1. Ca3RhIn3Ge2 (space group P-62m), (10-10) surface, 12.7 Å film: PBEsol work function 3.22 eV
2. Ba2Ag2AsSb (space group P-6m2), neutral v_As, 24 atoms per supercell: r²SCAN (remark: doubtful: the moment doesn't fit the electron count, so bands are partly filled on this k-mesh) net spin moment of the cell 0.556 μB, largest spin moment on one atom 0.023 μB
3. Ta4W3 (space group R-3m), Zr_Ta (next to 4 Ta and 4 W), 1-in-16 replacement: HSE06 substitution energy 0.91 eV
4. ReSSe (space group I-4m2): TPSS theoretical widest gap near the Fermi level 0.439 eV, theoretical gap between filled and empty levels 0.439 eV [expt.: ReSSe (alloy, P-1): optical gap 1.39 eV (exciton peak in optical absorption)]